{"formula": "Al6Co", "sg": "Immm", "xc": "MEAM (force field)", "bulk modulus B [GPa]": 99}
{"formula": "ZnHgS2 (11-20) surface", "sg": "P3m1", "case": "5.9 Å slab", "xc": "HSE06@PBE", "theoretical direct gap E_g,dir [eV]": 2.804}
{"formula": "Ni5Pd (100) surface", "sg": "C2/m", "case": "15.1 Å slab", "xc": "PBE", "work function Φ [eV]": 4.12}
{"formula": "antiperovskite Mn3AlN", "sg": "Pm-3m", "xc": "PBEsol", "D(E) averaged from about 0.4 eV below to about 0.4 eV above E_F [states/eV per atom]": 0.767, "spin polarization near E_F [%]": -19.99, "maximum local spin moment [Bohr magnetons]": 0.949}
{"formula": "Bi3NiPt2Lu3 (010) surface", "sg": "Imm2", "case": "20.6 Å slab", "xc": "PBEsol", "average nearest-neighbor distance ⟨d_NN⟩ [Å]": 2.744, "separation of the film's two opposite outermost atomic planes [Å]": 18.64, "minimum interatomic distance [Å]": 2.622}
{"formula": "monoclinic NaOH (010) surface", "case": "8.4 Å slab", "xc": "PBEsol", "ionization energy [eV]": 4.23}
{"formula": "HgSnN2", "sg": "P3m1", "xc": "LDA", "theoretical VBM–CBM gap [eV]": 0.00}
{"formula": "anatase IrO2 (110) surface", "case": "8.2 Å slab", "xc": "r2SCAN", "work function Φ [eV]": 6.32}
{"formula": "fluorite CaF2 (111) surface", "case": "6.2 Å slab", "xc": "r2SCAN", "conduction band minimum below the vacuum level [eV]": 0.94}
{"formula": "AlCdCuMn (110) surface", "sg": "P4mm", "case": "8.0 Å slab", "xc": "PBEsol", "specific surface energy [J m⁻²]": 1.46}
{"formula": "ReO3-type WO3", "xc": "HSE06@PBE", "theoretical VBM–CBM gap [eV]": 2.19, "experiment": "WO3 (phase not stated): band gap = 2.7 eV (indirect, approximate)"}
{"formula": "Ge2SSe", "sg": "P21/m", "case": "isolated sheet, 4 monolayers", "xc": "PBEsol", "conduction band minimum below the vacuum level [eV]": 3.76}
{"formula": "WVSi4 (110) surface", "sg": "C2/m", "case": "8.9 Å slab", "xc": "PBE", "specific surface energy [J m⁻²]": 2.20}
{"formula": "BiSbTe3", "sg": "R3m", "case": "isolated sheet, 3 monolayers", "xc": "PET-OMat-S+D3(BJ) (machine-learned potential)", "cleavage energy [J m⁻²]": 0.40}
{"formula": "ZrHf2S6", "sg": "C2/m", "case": "isolated sheet, 2 monolayers", "xc": "PBE+D3(BJ)", "conduction band minimum below the vacuum level [eV]": 5.28}
{"formula": "Al3In5P4As4", "sg": "P1", "xc": "PBEsol", "lattice constant a [Å]": 4.114, "b lattice parameter [Å]": 9.187, "c-axis length [Å]": 10.91}
{"formula": "Co2Hf", "sg": "Fd-3m", "case": "neutral Co on the Hf site, 24-atom supercell", "xc": "PBEsol", "spin polarization near E_F [%]": -31.34, "maximum local spin moment [Bohr magnetons]": 0.973}
{"formula": "SnSiO4 (100) surface", "sg": "Pmn21", "case": "4.4 Å slab", "xc": "LDA", "remark": "doubtful: it includes the strain energy of another functional's geometry", "specific surface energy [J m⁻²]": 2.28}
{"formula": "NbFeCoSi", "sg": "F-43m", "xc": "LDA", "D(E) averaged from about 0.2 eV below to about 0.2 eV above E_F [states/eV per atom]": 0.399, "Fermi velocity averaged over the Fermi surface [10⁵ m/s]": 2.407, "spin polarization near E_F [%]": 64.13, "maximum local spin moment [Bohr magnetons]": 1.019}
{"formula": "NiPO3", "sg": "C2/m", "case": "neutral interstitial H atom, 30-atom supercell", "xc": "rev-vdW-DF2", "remark": "not the ground state", "total spin magnetic moment of the cell [Bohr magnetons]": 11, "maximum local spin moment [Bohr magnetons]": 1.511}
{"formula": "Ge2SiC3 (010) surface", "sg": "Cm", "case": "9.6 Å slab", "xc": "SCAN", "conduction band minimum below the vacuum level [eV]": 4.58}
{"formula": "Cd2SSe (100) surface", "sg": "P4/nmm", "case": "4.0 Å slab", "xc": "r2SCAN", "specific surface energy [J m⁻²]": 0.46}
{"formula": "In2GaAs3", "sg": "I-4m2", "case": "(100) surface, 8.4 Å film", "xc": "PET-MAD-S 1.6 (machine-learned potential)", "specific surface energy [J m⁻²]": 0.57}
{"formula": "AlN (10-10) surface", "case": "16.3 Å slab", "xc": "r2SCAN", "conduction band minimum below the vacuum level [eV]": 2.64, "experiment": "AlN (P63mc): electron affinity = 1.9 eV"}
{"formula": "PtFe3", "case": "film with its surfaces parallel to the (111) planes, approximately 9 Å thick, with Ni on the outermost Fe sites", "xc": "PBE", "magnetic moment [Bohr magnetons per atom]": 1.45}
{"formula": "NaKI2", "sg": "R-3m", "case": "Te incorporated on the I sublattice, 1/14 substitution", "xc": "PBEsol", "total spin magnetic moment of the cell [Bohr magnetons]": 0.999, "maximum local spin moment [Bohr magnetons]": 0.396}
{"formula": "Hf3C2N", "sg": "Immm", "case": "neutral interstitial H atom, supercell size: 30 atoms, reference: pure elements", "xc": "PET-OMat-S (machine-learned potential)", "ΔE_f [eV]": 1.29}
{"formula": "B1 ZnO (001) surface", "case": "12.8 Å slab", "xc": "PBEsol+D3(BJ)", "specific surface energy [J m⁻²]": 1.49}
{"formula": "NiPdGe2 (110) surface", "sg": "Pmm2", "case": "7.3 Å slab", "xc": "r2SCAN", "theoretical VBM–CBM gap [eV]": 0.00}
{"formula": "Fe3Mn3Ge2", "sg": "Amm2", "xc": "PBE", "heat of formation [eV atom⁻¹]": -0.08}
{"formula": "vacancy-ordered double perovskite SnCs2Cl6", "case": "Ba incorporated on the Cs sublattice, with 25% barium", "xc": "PBEsol", "remark": "doubtful", "theoretical largest spacing between adjacent energy levels near the Fermi level [eV]": 2.119, "experiment": "undoped SnCs2Cl6 (Fm-3m): optical gap = 4.66 eV (diffuse reflectance)"}
{"formula": "NiFe", "sg": "P4/nmm", "case": "(100) surface, 6.2 Å film", "xc": "MACE-MPA-0 (machine-learned potential)", "specific surface energy [J m⁻²]": 2.55}